Computed values

We ran vdW-DF-cx on 2H-tantalum disulfide [P63/mmc, No. 194] and found that its mean density of states in a window of roughly ±0.2 eV centred on EF is 0.763 states/eV per atom. When Ga3Ca2SrGe3H3 [R3, No. 146] is calculated with PBEsol, the E_f is -0.50 eV/atom. We ran PBE on the (10-11) face of Mg2CaSb2 [P-3m1, No. 164] (7.1 Å film) and found that its electron affinity χ is 3.82 eV. When ordered In0.5Ga0.5Se [P63mc, No. 186] is calculated with PBE+D3(BJ), the calculated Eg is 0.43 eV. We ran r2SCAN on the (110) surface of IrInBi [F-43m] (11.4 Å film) (remark: doubtful: it includes the strain energy of another functional's geometry) and found that its γ_surf is 0.80 J m⁻². We ran PBE+D3 on ordered GaSb0.75P0.25 [P-43m, No. 215] and found that its longitudinal sound velocity vl (polycrystalline) is 4.364 km/s, its transverse acoustic velocity vT in polycrystalline form is 2.569 km/s and its ΘD (elastic) is 281.7 K. We ran PBE+D3(BJ) on the (0001) face of α-gallium oxide (4.5 Å film) and found that its calculated Eg is 2.28 eV. In experiments on bulk Ga2O3 (α, corundum, R-3c), the band gap is 5.1 eV. We ran r2SCAN on the (010) surface of TiGeSi [P21/c] (9.8 Å film) and found that its mean density of states in a window of roughly ±0.2 eV centred on EF is 0.548 states/eV per atom. We ran BLYP on the (11-20) face of CuPt-ordered Ga0.5Al0.5As [R3m, No. 160] (4.0 Å film) (remark: doubtful: it includes the strain energy of another functional's geometry) and found that its γ_surf is 0.39 J m⁻². When the (010) face of ordered Ge0.5Si0.5O2 [Cmmm, No. 65] (9.3 Å film) is calculated with HSEsol, the ionization energy is 8.85 eV. When AuLiAsCl [Pmmn, No. 59] is calculated with SevenNet-l3i5 (machine-learned potential), the volume per atom is 23.1 A^3/atom. When NiFeB2 [Amm2, No. 38] is calculated with PBEsol, the a-axis length is 2.992 Å, the unit-cell edge length b is 2.852 Å and the c-axis lattice parameter is 7.262 Å. We ran PBEsol on a substitutional Ge impurity at the Al site (site 1 of 2) in Al2InScS6 [R3, No. 146] (1 in 8) (remark: doubtful) and found that its net spin magnetisation per cell is 0.240 μB and its largest local spin magnetic moment μ_spin is 0.039 μB. We ran revPBE on fcc lithium and found that its mean density of states in a window of roughly ±0.4 eV centred on EF is 0.491 states/eV per atom, its direction-averaged Drude plasma frequency is 6.645 eV and its ⟨ρλ⟩ (orientational average) is 9.507 10⁻¹⁶ Ω m². As measured, Li (Im-3m) has a plasma energy of 6.4 eV (Drude fit to optical data). When Sn2SiGe7C10 [C2, No. 5] is calculated with r2SCAN, the E_f is 0.37 eV/atom. When the (11-20) face of tantalum hemicarbide [R-3m, No. 166] (7.7 Å film) is calculated with PET-OMAD-S (machine-learned potential), the γ_surf is 3.57 J m⁻². When the (010) surface of Ta2WCN2 [Amm2] (5.8 Å film) is calculated with PBEsol, the γ_surf is 3.64 J m⁻². When Zn2CdMgO4 [P3m1, No. 156] is calculated with LDA, the wavenumber of the lowest-lying optical phonon at the Brillouin zone centre (negative if imaginary) is 46.94 cm-1. We ran PBE on a substitutional Na impurity at the K site in potassium lanthanum fluoride [Pmn21, No. 31] (1 in 4) and found that its energy of substitution is 0.27 eV. We ran PBEsol0 on the (010) face of Ga3In3Sb2As4 [Cm, No. 8] (6.4 Å film) and found that its ionization energy is 5.24 eV. We ran HSE06 on a neutral Te-on-Al antisite in Ge2SbAlTe5 [P3m1, No. 156] (36-atom cell) (remark: doubtful: the step to a band edge, which was taken from another method's bands, may not hold here) and found that its calculated gap between the highest occupied and lowest unoccupied levels is 0.000 eV. We ran PBEsol on Hf substituting for Ti in TiWO5 [Pmc21] (1 in 4) and found that its a-axis length is 3.493 Å, its unit-cell edge length b is 5.487 Å, its c-axis lattice parameter is 12.05 Å, its ⟨d⟩ from the doped site to its 5 NNs is 2.012 Å and its relative change in mean atomic volume is 3.063 %. When the (0001) face of gallium(III) selenide [P6122, No. 178] (16.0 Å film) is calculated with HSE06@PBE, the electron affinity χ is 4.47 eV. We ran PBEsol on the (0001) face of Mo2WNb2 [R-3m, No. 166] (9.2 Å film) and found that its work function is 3.99 eV.